Computed values

In the lab, HfC (Fm-3m) shows a formation enthalpy of -208 kJ/mol (NaCl-type). DFT-r2SCAN gives rock-salt HfC (Fm-3m) a formation energy per atom of -1.09 eV/atom. r²SCAN+U predicts that Mg3Ni3MnO8 (R-3m) has a decomposition energy ΔE_d (compound minus competing phases) of 8 meV per atom. DFT-r2SCAN gives TaNbO4 (C2/m) an average potential for lithium uptake down to 0.05 V of 0.81 V, a gravimetric Li capacity (0.05 V lower cut-off) of 635 mAh/g and a ΔV/V_0 after Li uptake to a lower cutoff of 0.05 V of 62 %. DFT-r2SCAN predicts that the (102) surface of Co2GaAl (P4/mmm) has a WF of 4.64 eV. DFT-r2SCAN predicts that Y6As5Te (C2/m) has a shear modulus of elasticity of 55 GPa and an E of 134 GPa. DFT-r2SCAN gives AuCu3-type In3Y (Pm-3m) (NM calculation) a bulk modulus B of 61 GPa. DFT-r2SCAN gives Al7Co2Fe2 (R-3m) an average volume per atom of 14.9 Å³ per atom. DFT-r2SCAN predicts that LiZnPS4 (I-4) has a theoretical direct band gap of 3.25 eV. DFT-PBEsol gives MoCoB (Pnma) a net spin moment of 0.00 Bohr magnetons per atom. derived from VASP (r²SCAN) and from the RPA on formation and cohesion (on r²SCAN's orbitals) predicts that CaRh6Si3As (P-6m2) has an absolute deviation of the functional's formation energy E_f from the RPA value of 0.087 eV/atom. r²SCAN+U+rVV10 predicts that Cs6Na2MnW6O24·12H2O (R-3m) has an average volume per atom of 13.0 Å³ per atom. DFT-PBEsol predicts that HfN6Zr5 (P6_3/mcm) has an average volume per atom of 11.7 Å³ per atom. DFT-r2SCAN gives GaIr2SiSr (P4/nmm) a bulk modulus B of 146 GPa. DFT-r2SCAN predicts that GeVZr (I4/mmm) has a net spin moment of 0.00 Bohr magnetons per atom. DFT-PBEsol predicts that AgAlSnTe4 (I-4) has an average volume per atom of 32.1 Å³ per atom. DFT-r2SCAN gives GaRhY (Pnma) an average volume per atom of 18.8 Å³ per atom. DFT-r2SCAN predicts that IrNiZr (P6_3/mmc) has a density of 12.66 g/cm3, a decomposition energy ΔE_d (compound minus competing phases) of -11 meV per atom, a cohesive energy E_c of 6.53 eV/atom and a total DOS at the Fermi energy of 0.53 per eV per atom. r²SCAN+U predicts that MnO6Sr2Zr (I4/m) has an average volume per atom of 12.4 Å³ per atom. DFT-r2SCAN gives the (213) scheelite-type silver pertechnetate surface (I4_1/a) an E_surf of 0.28 J m⁻². Experiment gives Al4C4Si (P63mc) a bulk modulus of 182 GPa (powder, 295 K, energy-dispersive synchrotron X-ray diffraction to 6 GPa). the RPA on the bulk modulus (on r²SCAN's orbitals) gives α-Al4C4Si a B_0 (RPA) of 175 GPa. DFT-r2SCAN predicts that the (110) surface of chalcopyrite BeSnAs2 (I-42d) has an IP of 5.15 eV. DFT-r2SCAN gives the (110) surface of YFe3Al9 (C2/m) an E_surf of 1.57 J m⁻². the RPA on formation and cohesion (on r²SCAN's orbitals) gives C2TaZr (R-3m) an atomisation energy per atom within the random phase approximation (RPA) of 7.98 eV/atom. r²SCAN+rVV10 gives rock-salt scandium arsenide a net spin moment of 0.00 Bohr magnetons per atom. r²SCAN with spin-orbit coupling in second variation predicts that Co3Fe2Ge (P-3m1) has a μ_orb of the most magnetic atom (r2SCAN) of 0.042 μB. r²SCAN+rVV10 gives PtSiSn (R-3m) (element: Sn) a span of ¹¹⁹Sn chemical isomer shifts among the tin sites of 0.00 mm/s and a peak separation of the ¹¹⁹Sn quadrupole doublet of 0.01 mm/s. DFT-r2SCAN gives TeSe3O9 (Cc) a theoretical band gap E_g of 2.68 eV. DFT-r2SCAN gives Al2Ba2H11Na (I4/mmm) a shear modulus of elasticity of 12 GPa and an E of 31 GPa. DFT-r2SCAN predicts that the (210) BGeNi4 surface (P2_1/m) (NM calculation) has an E_surf of 1.70 J m⁻². r²SCAN+U gives CuKNb3O9 (Pnc2) a density of 5.05 g/cm3 and a decomposition energy ΔE_d (compound minus competing phases) of 1 meV per atom. a photovoltaic cell's simulation (drift-diffusion, with HSE06's gap and AMSET on r²SCAN's bands) gives erbium orthoborate (C2/c) an optical-to-electrical conversion efficiency under 450 nm laser irradiation of 0.00 %. DFT-r2SCAN gives Ge4Mn4Sc3 (Immm) a density of 5.71 g/cm3, a decomposition energy ΔE_d (compound minus competing phases) of 10 meV per atom, a cohesive energy E_c of 4.27 eV/atom and a total DOS at the Fermi energy of 0.71 per eV per atom.